Computed values

crystal & symmetry & method & result & expt. \\
\hline
CsCuI3 & P6_3/mmc & GGA-PBEsol & density 5.501 g/cm³; mean distance to the nearest neighbour 2.987 Å; lattice constant a 7.719 Å; lattice constant c 6.752 Å; mean distance from the I site to its 2 nearest neighbours 2.769 Å & - \\
Li2NbOsN6 & R-3 & GGA-PBEsol & density 5.424 g/cm³; mean distance to the nearest neighbour 2.018 Å; lattice constant a 5.318 Å; lattice constant c 14.29 Å; mean distance from the N site to its 3 nearest neighbours 2.099 Å & - \\
LaAuSn & P63mc & r²SCAN & density 9.553 g/cm³; mean distance to the nearest neighbour 2.939 Å; lattice constant a 4.762 Å; lattice constant c 8.048 Å; mean distance from the Sn site to its 3 nearest neighbours 2.813 Å & a = 4.738, c = 7.863 Å (LiGaGe-type hexagonal, single crystal, 296 K, single-crystal XRD) \\
Ba2NbTiO6 & P4/mmm & GGA-PBEsol & density 6.484 g/cm³; mean distance to the nearest neighbour 2.170 Å; lattice constant a 4.032 Å; lattice constant c 8.058 Å; mean distance from the Nb site to its 6 nearest neighbours 2.014 Å & - \\